DFT results

crystal, space group, functional, remark, result, measured
Co1 Fe5 Mn1, No. 8, MEAM (force field), -, shear modulus (Hill average) 78.57 GPa; Young's modulus (Hill average) 205.0 GPa, -
Co1 Ge1 Li2 O4, No. 10, SevenNet-0 (machine-learned potential), -, shear modulus (Hill average) 41.23 GPa; Young's modulus (Hill average) 110.0 GPa; Poisson's ratio (Hill average) 0.333; longitudinal speed of sound in a polycrystal 5.914 km/s; transverse speed of sound in a polycrystal 2.957 km/s; elastic Debye temperature 471.0 K, -
barium aluminum tantalate, No. 225, r²SCAN, -, shear modulus (Hill average) 105.4 GPa; Young's modulus (Hill average) 264.1 GPa; Poisson's ratio (Hill average) 0.253; longitudinal speed of sound in a polycrystal 6.484 km/s; transverse speed of sound in a polycrystal 3.728 km/s, -
manganese orthosilicate, No. 227, PET-OMat-S (machine-learned potential), not the ground state, shear modulus (Hill average) 75.85 GPa; Young's modulus (Hill average) 196.7 GPa; elastic constant C11 248.5 GPa; elastic constant C12 117.1 GPa; elastic constant C44 83.49 GPa; Poisson's ratio (Hill average) 0.296, "Mn2SiO4 (Pnma): shear modulus = 54.6 GPa (ultrasonic resonance), Poisson's ratio = 0.32 (single crystal, 295 K, Brillouin spectroscopy)"
ordered Ta0.5Nb0.5Bi, No. 44, PET-MAD-S 1.6+D3(BJ) (machine-learned potential), -, shear modulus (Hill average) 67.99 GPa; Young's modulus (Hill average) 172.6 GPa; Poisson's ratio (Hill average) 0.269; longitudinal speed of sound in a polycrystal 4.108 km/s; transverse speed of sound in a polycrystal 2.308 km/s; elastic Debye temperature 270.9 K, -
As1 B2 N1, No. 187, DFT-LDA, doubtful: the cell is unstable against strain in DFT, shear modulus (Hill average) 17.74 GPa; Young's modulus (Hill average) 50.05 GPa; elastic constant C11 322.5 GPa; elastic constant C12 317.6 GPa; elastic constant C13 2.79 GPa; elastic constant C33 44.17 GPa, -
Ag1 Au1 Sb4 Sm2, No. 115, PET-OMat-S (machine-learned potential), not the ground state, shear modulus (Hill average) 30.30 GPa; Young's modulus (Hill average) 78.89 GPa; elastic constant C11 110.8 GPa; elastic constant C12 55.34 GPa; elastic constant C13 49.87 GPa; elastic constant C33 77.32 GPa, -
ordered In0.5Al0.5Sb, No. 156, PBE+D3(BJ), -, shear modulus (Hill average) 23.77 GPa; Young's modulus (Hill average) 61.05 GPa; elastic constant C11 81.68 GPa; elastic constant C12 33.45 GPa; elastic constant C13 24.00 GPa, -
MgP2O6, P42/mnm, MACE-MPA-0 (machine-learned potential), -, shear modulus (Hill average) 161.6 GPa; Young's modulus (Hill average) 392.8 GPa; elastic constant C11 328.5 GPa; elastic constant C12 125.1 GPa; elastic constant C13 164.7 GPa; elastic constant C33 601.0 GPa, -
SnGe9, R3m, SevenNet-0 (machine-learned potential), -, shear modulus (Hill average) 10.10 GPa; Young's modulus (Hill average) 28.05 GPa; Poisson's ratio (Hill average) 0.389; Vickers hardness (empirical estimate) 1.525 GPa; longitudinal speed of sound in a polycrystal 3.292 km/s; transverse speed of sound in a polycrystal 1.403 km/s, -
Ba2SrO3, P-3m1, rigid-ion Morse (force field), -, shear modulus (Hill average) 32.43 GPa; Young's modulus (Hill average) 82.96 GPa; elastic constant C11 102.3 GPa; elastic constant C12 35.46 GPa; elastic constant C13 49.21 GPa; elastic constant C33 91.26 GPa, -
Al3 Cu1, No. 123, PET-OMat-S (machine-learned potential), -, shear modulus (Hill average) 28.29 GPa; Young's modulus (Hill average) 76.89 GPa; energy relative to the C2/m structure -37.08 meV/atom; Poisson's ratio (Hill average) 0.359; longitudinal speed of sound in a polycrystal 5.649 km/s; transverse speed of sound in a polycrystal 2.648 km/s, -
Ge5 Nb2 Ta2 W1, No. 166, PET-OMat-S (machine-learned potential), -, shear modulus (Hill average) 32.66 GPa; Young's modulus (Hill average) 91.09 GPa; elastic constant C11 195.6 GPa; elastic constant C12 94.30 GPa; elastic constant C13 142.6 GPa; elastic constant C33 145.9 GPa, -
Y2InSn5, I4/mmm, MACE-MPA-0 (machine-learned potential), -, shear modulus (Hill average) 19.82 GPa; Young's modulus (Hill average) 53.26 GPa; elastic constant C11 91.89 GPa; elastic constant C12 30.32 GPa; elastic constant C13 48.30 GPa; elastic constant C33 74.25 GPa, -
C1 Cd2 Mn6 N1, No. 123, PET-OMat-S (machine-learned potential), -, shear modulus (Hill average) 32.66 GPa; Young's modulus (Hill average) 87.38 GPa; elastic constant C11 119.7 GPa; elastic constant C12 75.17 GPa; elastic constant C13 76.68 GPa; elastic constant C33 110.8 GPa, -
C1 N5 Ta5 Zr1, No. 156, PET-MAD-S 1.6 (machine-learned potential), -, shear modulus (Hill average) 178.4 GPa; Young's modulus (Hill average) 434.9 GPa; elastic constant C11 501.0 GPa; elastic constant C12 181.5 GPa; elastic constant C13 94.70 GPa; elastic constant C33 574.7 GPa, -